With PET-OMAD-S (machine-learned potential), we obtain for WVN (space group P4/nmm) a bulk modulus of 303 GPa.
With r²SCAN, we obtain for hcp Sc (space group P63/mmc) a bulk modulus of 55 GPa. As measured, it has a bulk modulus of 56.6 GPa (CRC Handbook value).
With GGA-PBEsol, we obtain for C16 Zr2Fe a bulk modulus of 133 GPa.
Calculations on LiGa (space group Fd-3m) with PET-OMAD-S (machine-learned potential) yield a bulk modulus of 45 GPa.
Calculations on rock-salt CaO (at a pressure of 16 GPa) with GGA-PBEsol yield a bulk modulus of 182 GPa. Measurements on CaO (rocksalt, Fm-3m) at ambient pressure find a bulk modulus of 105.9 GPa.
Calculations on K4H3I (space group Pm-3m) with DFT-LDA yield a bulk modulus of 16 GPa.
Calculations on BaAlSi (space group P-6m2) with PET-OMAD-S (machine-learned potential) yield a bulk modulus of 47 GPa.
With r²SCAN, we obtain for tetragonal TiTaNb2C4 (space group P4/mmm, No. 123) a bulk modulus of 309 GPa.
Calculations on antifluorite Mg2Ge (space group Fm-3m, No. 225) with GGA-PBEsol yield a bulk modulus of 53 GPa. Measurements on it find a bulk modulus of 54.6 GPa (single crystal, from measured single-crystal elastic constants).
With Stillinger-Weber (force field), we obtain for cubic Hg4Te3S (space group P-43m, No. 215) a bulk modulus of 47 GPa.
With GGA-PBEsol, we obtain for zinc-blende BP (+1.5% (110) biaxial strain) a bulk modulus of 153 GPa. Experimentally, unstrained BP (cubic, F-43m) has a bulk modulus of 165 GPa.
With GGA-PBEsol, we obtain for rock-salt BaTe (space group Fm-3m) (-1.5% uniaxial strain along [110]) a bulk modulus of 33 GPa. As measured, unstrained BaTe (Fm-3m) has a bulk modulus of 34.1 GPa (298 K, isothermal).